compound & space group & system & functional & result & observed \\
\hline
Cr2NbSbO8 & Imm2 & - & DFT (r2SCAN) & volume 10.8 Å³ per atom & - \\
HoAu2Si2 & I4/mmm & - & DFT (PBEsol) & volume 17.9 Å³ per atom & - \\
KSmO2 & R-3m & - & hybrid DFT (HSE06) & volume 17.1 Å³ per atom & - \\
CaCrO2 & P4/mmm & - & r2SCAN+U & density 4.25 g/cm³ & - \\
Bi2Sb2Te3Se3 & R3m & - & hybrid DFT (HSE06) & calculated band gap 0.54 eV & - \\
Ti2FeRh5B2 & P4/mbm & compare: mixture & PBEsol against the same mixture & energy in PBEsol above the mixture of its competing phases 58 meV per atom & - \\
V3Rh & Pm-3n & - & DFT (r2SCAN) & formation energy -0.36 eV per atom & - \\
Ru3Sn7 & Im-3m & - & DFT (r2SCAN) & volume 20.8 Å³ per atom & volume = 20.46 Å³/atom (293 K, diffraction) \\
K2AuAs & P3121 & - & DFT (r2SCAN) & volume 32.5 Å³ per atom & - \\
CaRe2O8 & I-4 & - & DFT (r2SCAN) & net magnetic moment 0.00 μB per atom & - \\
Y2ZrO5 & P21/m & - & hybrid DFT (HSE06) & calculated band gap 5.75 eV & - \\
Li2FeO3 & C2/c & - & r2SCAN+U & largest atomic moment 3.41 μB; magnetisation 0.00 T; lead of parallel spins over the best other order -14.5 meV per magnetic atom & - \\
BaPdF6 & R-3 & - & DFT (r2SCAN) & volume 14.1 Å³ per atom & - \\
PbMg(CO3)2 & R-3 & - & hybrid DFT (HSE06) & calculated band gap 5.78 eV & - \\
gamma-MnO(OH) & - & - & r2SCAN+U & formation energy -1.67 eV per atom & formation enthalpy = -577 kJ/mol (monoclinic, 298 K) \\
CsPb2ReO6 & P21/m & - & hybrid DFT (HSE06) & calculated band gap 2.58 eV & - \\
Co4NiRh & P-6 & - & DFT (r2SCAN) & largest atomic moment 1.99 μB; magnetisation 1.52 T; size of the spin polarisation at Fermi level 71 %; lead of parallel spins over the best other order 129 meV per magnetic atom & - \\
CrF2 & P21/c & - & hybrid DFT (HSE06) & net magnetic moment 0.00 μB per atom & - \\
olivine LiFeAsO4 & Pnma & - & r2SCAN+U & largest atomic moment 3.45 μB; magnetisation 0.00 T; lead of parallel spins over the best other order -14 meV per magnetic atom & - \\
RbF3 & C2/m & - & PBE0 & calculated band gap 5.27 eV & - \\
LiGaH4 & I-4 & - & hybrid DFT (HSE06) & calculated band gap 6.02 eV & - \\
BaMnO2 & P3121 & - & DFT (r2SCAN) & volume 16.9 Å³ per atom & - \\
perovskite NaMgH3 & - & - & hybrid DFT (HSE06) & calculated least direct gap 4.54 eV & - \\
SrGaSiH & P3m1 & - & DFT (PBE) & net magnetic moment 0.00 μB per atom & - \\